Simulation summary

At the PET-OMAD-S (machine-learned potential) level, PbMgSeTe (space group P3m1, no. 156) (remark: without LO-TO splitting) shows a top zone-centre optical mode of 270 1/cm.
At the PET-OMat-S (machine-learned potential) level, NbIrAl2 (space group I-4m2, no. 119) (remark: without LO-TO splitting) shows a top zone-centre optical mode of 343 1/cm.
According to r²SCAN, Th2BiN2 (space group I4/mmm, no. 139) (remark: without LO-TO splitting) has a top zone-centre optical mode of 547 1/cm.
According to GGA-PBEsol, lonsdaleite (carbon) (remark: without LO-TO splitting) has a top zone-centre optical mode of 1310 1/cm. Experiment gives C (diamond, Fd-3m) a highest zone-centre phonon of 1332 cm⁻¹ (single crystal, T2g, Raman).
According to GGA-PBEsol, Mo3Ni (space group Pm-3m) (remark: without LO-TO splitting) has a top zone-centre optical mode of 269 1/cm.
At the r²SCAN level, rocksalt germanium carbide (space group Fm-3m, no. 225) (remark: without LO-TO splitting) shows a top zone-centre optical mode of 158 1/cm.
According to GGA-PBE, ReMoWSe9 (space group P3m1, no. 156) (remark: without LO-TO splitting) has a top zone-centre optical mode of 276 1/cm.
At the PBE+D3(BJ) level, rhombohedral tungsten(IV) sulfide (biaxial ε∥ = +1%, (10-10) plane) (remark: without LO-TO splitting) shows a top zone-centre optical mode of 429 1/cm. Experimentally, unstrained WS2 (P63/mmc) has a highest zone-centre phonon of 438.3 cm⁻¹ (powder, 300 K, infrared reflectance).